Calculated properties

Crystal & Space group & Case & measured & Functional & Calculated band gap [eV] \\
\hline
ZrNbCu₂Sn₄ & Cmm2 & Cmm2 atomic arrangement & - & HSE06 & 0.0 \\
Mg₅BeNiS₈ & Immm & - & - & evGW@r2SCAN & 2.3 \\
PtPd₆Cu & P4/mmm & - & - & OFR2 & 0.0 \\
Ta₃Pt₄ & I4/mmm & - & - & MGGAC & 0.0 \\
N & P-1 & -1.5% uniaxial strain along [010] & N2 (Pa-3): optical gap 8.5 eV (film, 6 K, VUV absorption) & rev-vdW-DF2 & 6.6 \\
Ag₂InBiI₆ & R3 & - & - & PBEsol & 1.4 \\
ZnSnSSe & P63mc & -1% biaxial strain in the (0001) plane & - & HSE06 & 1.2 \\
C & I4/mmm & - & C (diamond, Fd-3m): band gap 5.4 eV (298 K) & r2SCAN & 0.0 \\
Mn₂CoS₂O₄ & Cm & ε_[010] = -1.6%, uniaxial & - & PBEsol+DMFT & 0.0 \\
RuFe₂AlC & P4/mmm & - & - & HSE06 & 0.0 \\
MoRh₂Ga & I4/mmm & - & - & r2SCAN & 0.0 \\
W₂Co₃Ag₃ & Amm2 & under +2.25% shear between [100] and [001] & - & PBEsol & 0.0 \\
Fe₅CoNi & Cm & ε_biax = -4.5% in the (100) plane & - & GAM & 0.0 \\
GaSc₂N₃ & Cmcm & ε_biax = -3% in the (100) plane & - & HSE06 & 2.2 \\
BaSrBiSbO₆ & F-43m & - & - & HSE06 & 2.7 \\
RuNiCo4 & C2/m & on the lattice of RuIrCo4 & - & HSE03 & 0.0 \\
In₆AlSb₇ & R3 & - & - & GW (G₀W₀@r2SCAN) & 0.5 \\
Cd₂Hg₂Te₃S & P1 & [001] axis strained by -3%, remaining dimensions unchanged & - & HSE06 & 0.8 \\
IBrCl2 & P-1 & - & - & LDA & 1.2 \\
RuCoCuAl & P4mm & under +4.5% shear between [001] and [110] & - & HSE12s & 0.0 \\
NbCu₂ & I4/mmm & in the unit cell of MoCu₂ & - & HSE06 & 0.0 \\
Sr₂MgAl₇ & P-4m2 & - & - & HSE06 & 0.0 \\
Zr₂HfWN₄ & C2/m & - & - & r2SCAN & 0.0 \\
Ca2ScNbO6 & Fm-3m & on the lattice of Sr2ScNbO6 & - & HSE06 & 4.3 \\